Computed values

TiNb3S5Se3 (P3m1) was studied in r2SCAN+rVV10, where its volume equals 21 A^3/atom.
Within SevenNet-0 (machine-learned potential), SrPtP (P-6m2) is found to have a volume of 22 A^3/atom.
SrGeF6 (Fm-3m) was studied in rev-vdW-DF2, where its volume equals 19 A^3/atom.
Al4S4TeSe (Imm2) was studied in LDA, where its volume equals 24 A^3/atom.
PdInSn (F-43m) was studied in r²SCAN, where its volume equals 22 A^3/atom.
Mn4BC (I422) was studied in LDA, where its volume equals 8 A^3/atom.
Within PBEsol, AgGaO2 (I-42d) (+1.2% uniaxial deformation along [110]) is found to have a volume of 13 A^3/atom. In the lab, unstrained AgGaO2 (Pna21) shows a volume of 13.59 Å³/atom (293 K, diffraction).
Within LAK, Zn2SiTe4 (I-42m) is found to have a volume of 32 A^3/atom.
Hf3Ni (P4/mmm) was studied in PBEsol, where its volume equals 18 A^3/atom.
Within r²SCAN, MgLa2O4 (Imma) is found to have a volume of 16 A^3/atom.
Within WC, Mg2YSi2 (P4/mmm) (-1.6% biaxial strain parallel to (001)) is found to have a volume of 19 A^3/atom.
LuO (P63/mmc) was studied in LAK, where its volume equals 13 A^3/atom.
Cd2HgS2Te (Imm2) was studied in LDA, where its volume equals 27 A^3/atom.
BaPdTe (F-43m) was studied in r2SCAN-L, where its volume equals 31 A^3/atom.
InGaAl2N4 (R3m) was studied in PBEsol, where its volume equals 12 A^3/atom.
Cs2Ag2HfSe4 (C222) was studied in r²SCAN, where its volume equals 32 A^3/atom.
HfW2O8 (P-3m1) was studied in HSE06+D3, where its volume equals 17 A^3/atom.
Ga2Al2TeS3Se2 (P1) was studied in HISS, where its volume equals 25 A^3/atom.
In2PAs (P3m1) (-1.2% biaxial strain parallel to (0001)) was studied in PBEsol, where its volume equals 26 A^3/atom.
Ba2P (I4/mmm) was studied in PBEsol, where its volume equals 34 A^3/atom.
GeO (P4/nmm) was studied in LDA, where its volume equals 13 A^3/atom.
Within HSE06, Na4Zr2Se3S3 (Cm) is found to have a volume of 24 A^3/atom.
SrCaO2 (I41/amd) was studied in r²SCAN, where its volume equals 16 A^3/atom.
HgPbSe2 (P-4m2) was studied in PET-OMat-S (machine-learned potential), where its volume equals 36 A^3/atom.